At the EAM (force field) level, orthorhombic Al2MoTi3 [No. 65] (-3% biaxial strain in the (100) plane) shows a volume of 16.9 Å^3/atom. According to MACE-MPA-0 (machine-learned potential), tetragonal MgTl2Cl2I2 [No. 139] (at 1.5 GPa) has a volume of 31.3 Å^3/atom. At the BEEF-vdW level, tetragonal Sn4Ag3AuBa2 [No. 115] shows a volume of 28.2 Å^3/atom. According to DFT (PBEsol), hexagonal CsPbCO3H [No. 187] (at 4.5 GPa) has a volume of 16.0 Å^3/atom. At the r2SCAN meta-GGA level, rhombohedral CdSn4Se2Te3 [No. 160] shows a volume of 29.6 Å^3/atom. According to DFT-LDA, Pt4Se7Te [P3m1] (remark: doubtful: it relaxed to a cell whose proportions differ from the given one's by over 8%) has a volume of 19.9 Å^3/atom. In the lab, unstrained AgGaS2 (I-42d) shows a volume of 21.15 Å³/atom (diffraction). According to DFT (PBEsol), chalcopyrite AgGaS2 [I-42d] (+1% uniaxial strain along [100]) has a volume of 21.0 Å^3/atom. According to PET-OMat-S (machine-learned potential), mu-phase Ni7Ta6 has a volume of 13.9 Å^3/atom.